Q: What does PBEsol give for Ba2 O6 Sn1 Ti1 [#225]?
A: The V/N is 13.3 Å^3/atom.

Q: What does MACE-MPA-0+D3(BJ) (machine-learned potential) give for Al1 Ga1 O3 [#155]?
A: The V/N is 9.2 Å^3/atom.

Q: What does LAK give for Mo1 N2 Ru1 [#194]?
A: The V/N is 10.3 Å^3/atom.

Task: estimate the PET-OMAD-S (machine-learned potential) result for bcc calcium.
Answer: V/N 40.0 Å^3/atom
Experiment gives Ca (Fm-3m) a volume of 43.34 Å³/atom (diffraction).

Task: estimate the PBE result for ordered In0.5Ga0.5 [#39].
Answer: V/N 25.3 Å^3/atom

Q: What does EAM (force field) give for Al3 Co1 Ni1 [#160] (-3% biaxial strain parallel to (0001))?
A: The V/N is 12.6 Å^3/atom.

Q: What does PBEsol give for hcp Al [P63/mmc]?
A: The V/N is 16.3 Å^3/atom.
Experimentally, Al (Fm-3m) has a volume of 16.41 Å³/atom (diffraction).

Q: What does r2SCAN give for Ga4P2AsSb [Amm2] (-1.5% uniaxial strain along [100])?
A: The V/N is 22.7 Å^3/atom.